formula  symmetry  method  theoretical E_gap [eV]  measured
Ni2Rh6Pd  #12  HSE06  0.00  -
3R beta-copper thiocyanate  -  HSE06  3.40  band gap 3.6 eV (beta, hexagonal (rhombohedral), powder, UV-visible absorption)